crystal  space group  functional  atomic volume [Å^3/atom]  observed
Be2ZnAs2  P-3m1  r2SCAN meta-GGA  15.2  -
CsCl-type BaTe  -  r2SCAN+rVV10  37.3  BaTe (Fm-3m): volume = 42.62 Å³/atom (diffraction)